BiNaSe2 [R-3m, No. 166]
functional: r2SCAN meta-GGA
static dielectric constant: 46.6

β-copper aluminum oxide
functional: r2SCAN meta-GGA
magnetic moment: 0.00 μB/atom

TiSn3O5 [R3], (10-11) surface
functional: r2SCAN+rVV10
remark: may be polar
surface energy: 0.89 J/m2

C6Cs2K4Pd3 [C2/m, No. 12]
functional: HSE06 hybrid DFT
calculated least direct gap: 2.38 eV

BMnSi [I4mm, No. 107]
functional: HSE06 hybrid DFT
least vertical distance from the electrons' band to the next, near its edge, in HSE06, up to 5 eV: 1.08 eV

InAs (indium arsenide) [Pa-3, No. 205]
functional: r2SCAN+rVV10
volume: 25.7 Å³/atom
measured: InAs (F-43m): volume 27.79 Å³/atom (diffraction)

Cd2LaNaS2Te2 [R-3m, No. 166], (0001) slab
functional: r2SCAN+rVV10
remark: may be polar
surface energy: 0.87 J/m2

NaB3C [Pnma]
functional: a fit to the RPA's screening (on r2SCAN's bands)
inverse range of the screening: 1.38 Å⁻¹

As4CdIn2Si [I-42m, No. 121]
functional: Boltzmann equation in r2SCAN+rVV10
ratio of the best direction's lattice thermal conductivity to the worst's at 300 K by the Boltzmann equation in r2SCAN: 1.14
lattice thermal conductivity in its worst direction at 300 K by the Boltzmann equation in r2SCAN: 7.85 W/(m K)
mean width of the phonons, as a share of their frequency, in r2SCAN with dispersion forces at 300 K: 0.9 %
mean lattice thermal conductivity at 300 K by the Boltzmann equation in r2SCAN: 8.56 W/(m K)

chalcopyrite beryllium silicon nitride, temperature: 300, grain: 20
functional: r2SCAN meta-GGA
lattice thermal conductivity along c at 300 K by the Boltzmann equation in r2SCAN: 204.64 W/(m K)

Sc2HfAu3 [P21/m]
functional: r2SCAN meta-GGA
magnetic moment: 0.00 μB/atom

Cd4Ge2Te7Zn [P3m1, No. 156]
functional: r2SCAN meta-GGA
density: 5.75 g/cm³
energy above competing phases: 53 meV/atom
cohesive energy: 2.47 eV/atom

InLa2Ni2 [P4/mbm, No. 127]
functional: r2SCAN meta-GGA
bulk modulus: 67 GPa

CrNa4O6Sb [C2, No. 5]
functional: HSE06, on the structure from r2SCAN+U
electronic permittivity: 3.26

C3Fe2U2 [C2/m, No. 12]
functional: r2SCAN meta-GGA
volume: 12.6 Å³/atom

Po2Te3 [P3121, No. 152]
functional: r2SCAN+rVV10
calculated least direct gap: 0.26 eV

CdCsRbSnTe4 [Fdd2, No. 43]
functional: evGW0 from r2SCAN
least direct gap by evGW0: 2.19 eV

AlRe2Ti [Fm-3m, No. 225]
functional: DFT (PBEsol)
density: 12.93 g/cm³
energy above competing phases: 232 meV/atom
states at Fermi level: 1.16 per eV per atom

La2NiTe6 [Amm2, No. 38]
functional: r2SCAN meta-GGA
ratio of the middle to the lowest plasma frequency: 11.9

GeO4W [C2/m, No. 12]
functional: r2SCAN meta-GGA
formation energy: -1.94 eV/atom

AlF6Ga [P312, No. 149]
functional: r2SCAN meta-GGA
bulk modulus: 96 GPa

AlCrN4O2P2 [Cm, No. 8]
functional: r2SCAN meta-GGA
density: 4.18 g/cm³
energy above competing phases: 0 meV/atom
cohesive energy: 5.25 eV/atom

SiTa2Te4 [P-1, No. 2], (010) slab
functional: r2SCAN+rVV10
surface energy: 0.17 J/m2

Al2MgP4Si [Pmn21, No. 31], (210) slab
functional: r2SCAN+rVV10
surface energy: 0.98 J/m2